Computed values

ordered Ta₀.₂₅Nb₀.₇₅Si₀.₇₅Ge₀.₂₅ (Pm, no. 6) | PET-MAD-S 1.6 (machine-learned potential) | bulk modulus: 166 GPa
AuSn₂In₂ (C222, no. 21) | SevenNet-l3i5 (machine-learned potential) | lowest optical phonon at the zone centre (negative if imaginary): 25.63 cm⁻¹
ordered SrHf₀.₅Ti₀.₅O₃ (Pmm2, no. 25), (001) biaxial strain, ε_∥ = +2.4%, ε_⊥ = 0 | PBEsol (remark: doubtful) | hole mass (harmonic mean over directions): 1.496 m_e
PtTe2 (P-3m1) | vdW-DF-cx | resistivity times mean free path, ρλ (along c): 16.98 10⁻¹⁶ Ω m²
TlMgLaMoO6 (F-43m) | PBE | volume: 13 Å³/atom
Nb2Ru4CuAl3 (Amm2) | WC | density of states within about 0.2 eV of the Fermi level: 0.542 states/eV per atom
Sc4CN3 (Pm-3m) | PBEsol | density: 4.225 g/cm³ | mean distance to the nearest neighbour: 2.257 Å | lattice constant a: 4.513 Å | mean distance from the Sc site to its 6 nearest neighbours: 2.257 Å
HfSnSi₂O₈ (P3, no. 143), P = 4 GPa | r²SCAN | lattice constant a: 5.083 Å | lattice constant c: 9.703 Å | density: 3.682 g/cm³ | mean distance to the nearest neighbour: 1.731 Å | mean distance from the Hf site to its 4 nearest neighbours: 1.920 Å
LaY₄N₅ (R-3m, no. 166) | r²SCAN | volume: 15 Å³/atom
GeSb2Se4, sheet | LDA (remark: doubtful) | ionization energy: 4.9 eV
ordered In₀.₇₅Ga₀.₂₅Te₀.₅Se₀.₅ (P3m1, no. 156), -2.4% (0001) biaxial strain | PBE+D3(BJ) (remark: doubtful: the gap is so narrow that the bands may be inverted) | hole mass (harmonic mean over directions): 0.208 m_e
Sr2CoMnO5 (P4/mmm), +2.4% uniaxial strain along [001] | PBE | net moment: 0.6 μB/atom
TaLuS₂ (P-6m2, no. 187) | PET-OMAD-S (machine-learned potential) | volume: 20 Å³/atom
MgGeC₂N₄ (C2/m, no. 12) | PET-OMAD-S (machine-learned potential) | lowest optical phonon at the zone centre (negative if imaginary): -32.74 cm⁻¹
ordered KTa₀.₅Nb₀.₅O₃ (R3m, no. 160), +4.5% (0001) biaxial strain | PBE | energy relative to the unstrained cell: 38.59 meV/atom | mean in-plane stress, positive in tension: 9.580 GPa
MoCu (P4/mmm) | PBEsol | density of states within about 0.2 eV of the Fermi level: 0.683 states/eV per atom | mean Fermi velocity: 5.655 10⁵ m/s
NiAs-type CrTe (P63/mmc), +5.4% shear strain between [1-100] and [0001] | PBE | net moment: 1.9 μB/atom; vs expt.: unstrained CrTe (NiAs type, P63/mmc): saturation moment per atom 1.23 μB
ordered PtMoSe₂.₅Te₁.₅ (P3m1, no. 156) | PBE+D3(BJ) | volume: 21 Å³/atom
CsLiWO₄ (I-4, no. 82) | PBE | volume: 22 Å³/atom
ordered In₀.₅Ga₀.₅Te (I222, no. 23), +1% (100) biaxial strain | PBE | lattice constant a: 6.955 Å | lattice constant b: 8.456 Å | lattice constant c: 8.543 Å | density: 5.814 g/cm³ | mean distance to the nearest neighbour: 2.906 Å | shortest distance from In to its first shell of neighbours: 2.841 Å
ordered AlTe₀.₅Se₀.₅ (Cm, no. 8) | PET-OMat-S+D3(BJ) (machine-learned potential) | bulk modulus: 26 GPa
ordered MoS₀.₂₅Se₀.₇₅Te (P3m1, no. 156) | PBE+D3(BJ) | energy of formation: -0.5 eV/atom
chalcopyrite AgAlS2 (I-42d) | PBEsol | elastic constant C33: 88.72 GPa | elastic constant C44: 25.14 GPa | Poisson's ratio (Hill average): 0.372 | longitudinal speed of sound in a polycrystal: 5.077 km/s | transverse speed of sound in a polycrystal: 2.292 km/s | elastic Debye temperature: 280.1 K
cubic SrCl₂ | r²SCAN (remark: doubtful: two programs disagree under PBEsol) | volume: 29 Å³/atom; vs expt.: volume 28.30 Å³/atom (diffraction)